Calculated properties

ordered Sc0.875In0.125N (Cmmm) by PET-OMat-S (machine-learned potential) -> incompressibility 189 GPa
Mg2Zn4S3Se3 (P2/m) by r²SCAN -> E_f -0.89 eV atom⁻¹
Sr4SeTeS2 (Cmmm) by r2SCAN+rVV10 (remark: doubtful) -> m_e* 0.37 m_0
A15 Ta3Au by HSE12 -> cell volume per atom 17.7 A^3/atom; vs experiment: volume 17.78 Å³/atom (diffraction)